Pb2SSe in R-3m, +2.4% biaxial strain in the (10-10) plane; PBE; calculated energy gap: 0.3 eV [experiment: unstrained PbS0.5Se0.5 (alloy, Fm-3m): band gap 0.33 eV (300 K)]
Y$_{4}$Sb$_{2}$Se$_{3}$ in P$\bar{4}$3m, cubic; r2SCANh; calculated energy gap: 0.6 eV
iron diselenide (FeSe$_{2}$) in P6$_{3}$/mmc, hexagonal; LDA; calculated energy gap: 0.0 eV [experiment: FeSe2 (orthorhombic, Pnnm): band gap 1.0 eV]
Mn3SnP in R-3m; r²SCAN; calculated energy gap: 0.0 eV
ZrCo$_{6}$Ge$_{3}$Si$_{3}$ in P$\bar{6}$m2, hexagonal, at a pressure of 3 GPa; optB88-vdW; calculated energy gap: 0.0 eV
SnGeS2 in Pmn21, at 8 GPa; PBEsol0; calculated energy gap: 1.5 eV
AlBP2 in P-6m2, at 1.5 GPa; PBEsol+D3(BJ); calculated energy gap: 0.0 eV
Mg2AsCl in R3m; HSE06; calculated energy gap: 0.7 eV
Sn$_{4}$SeS$_{3}$ in Pm, monoclinic; rev-vdW-DF2; calculated energy gap: 0.7 eV [experiment: SnS0.75Se0.25 (alloy, orthorhombic, Pnma): smallest direct gap 1.2 eV (film, UV-Vis transmission)]
InAlP$_{2}$ in P3m1, trigonal, under biaxial strain of +1% in the (0001) plane, other dimensions fixed; PBE+D3; calculated energy gap: 1.3 eV [experiment: In0.5Al0.5P (zincblende random alloy, F-43m): smallest direct gap 2.6 eV (film, low-temperature optical absorption)]
ScCuSTe in Pmm2, orthorhombic, uniaxial [001] strain of -2%; HSE06 (remark: doubtful: the gap is so narrow that the bands may be crossed or inverted); calculated energy gap: 0.1 eV
LaAgSb$_{2}$ in P4/nmm, tetragonal; r²SCAN; calculated energy gap: 0.0 eV [experiment: band gap 0 eV (a metal, no gap)]
MgZn2O3 in P3m1, +0.75% biaxial strain in the (0001) plane; PBEsol; calculated energy gap: 1.1 eV [experiment: MgZn2O3 (alloy, P63mc): band gap 3.99 eV (film, optical transmission)]
Ge2SeTe in Cm, Cm order with 56% unlike pairs; GLLB-SC; calculated energy gap: 0.7 eV
Ga$_{6}$TeSe$_{2}$S$_{3}$, two-dimensional crystal, -1.6% uniaxial strain along the shortest lattice vector; optB88-vdW; calculated energy gap: 1.9 eV
gallium orthoniobate (GaNbO$_{4}$) in Cmmm, orthorhombic, +1.5% equibiaxial strain in (001); HSE06@PBE; calculated energy gap: 3.4 eV
β-tridymite silicon dioxide, at a pressure of 6 GPa; HSE06@PBE; calculated energy gap: 7.3 eV [experiment: SiO2 (amorphous, fused silica) at ambient pressure: band gap 9.0 eV (298 K)]
Sc$_{4}$GaN$_{5}$ in R$\bar{3}$m, rhombohedral; PBE; calculated energy gap: 0.4 eV
InGaN$_{2}$ in F$\bar{4}$3m, cubic; PBEsol+D3(BJ) (remark: doubtful: the gap is so narrow that the bands may be crossed or inverted); calculated energy gap: 0.1 eV [experiment: In0.5Ga0.5N (alloy, wurtzite, P63mc): band gap 1.75 eV (film, 295 K, optical absorption)]
Si3C2 in Cm, +1.6% uniaxial strain along [010], other dimensions held; PBEsol; calculated energy gap: 0.0 eV
lithium indate (LiInO$_{2}$) in R$\bar{3}$m, rhombohedral; AM05; calculated energy gap: 2.0 eV [experiment: LiInO2 (I41/amd): optical gap 4.0 eV (from a Tauc plot, at an unstated temperature, by diffuse reflectance, on a powder)]
NaHg$_{2}$ in Fd$\bar{3}$m, cubic, at a pressure of 2.5 GPa; PBEsol; calculated energy gap: 0.0 eV [experiment: NaHg2 (hexagonal, P6/mmm) at ambient pressure: band gap 0 eV (a metal, no gap)]
InAlPSb in R3m, rhombohedral; PBE0; calculated energy gap: 1.2 eV
HfTi$_{3}$O$_{8}$ in C2/m, monoclinic, uniaxial [001] strain of +1.6%; PBEsol; calculated energy gap: 1.9 eV
MgZn3O4 in Pm-3m; MS2; calculated energy gap: 1.2 eV [experiment: Mg0.25Zn0.75O (alloy, wurtzite, P63mc): band gap 3.8 eV (film, 300 K, optical absorption)]
Cd3HgS3Se in P3m1; HSE06; calculated energy gap: 0.7 eV
MoReS$_{2}$Se$_{2}$ in P$\bar{6}$m2, hexagonal, at a pressure of 6 GPa; r2SCAN+rVV10; calculated energy gap: 0.0 eV
Mo$_{2}$Co$_{3}$Pd$_{3}$ in Pmmm, orthorhombic, fixed Mo$_{2}$Co$_{3}$Ni$_{3}$ cell; PBEsol; calculated energy gap: 0.0 eV
NaSr$_{2}$O$_{6}$Cl in Fm$\bar{3}$m, cubic; HSE06@PBE; calculated energy gap: 3.2 eV
PtNi in R$\bar{3}$m, rhombohedral, fixed PtCu cell; PBE; calculated energy gap: 0.0 eV [experiment: unstrained Pt0.5Ni0.5 (alloy, disordered fcc, Fm-3m): band gap 0 eV (a metal, no gap)]
RbLiH$_{2}$ in P4/mmm, tetragonal; PBE; calculated energy gap: 1.9 eV
LiZnAs in F-43m, on the lattice of LiZnP; GW (G₀W₀@PBE); calculated energy gap: 1.4 eV [experiment: unstrained LiZnAs (F-43m): band gap 1.51 eV]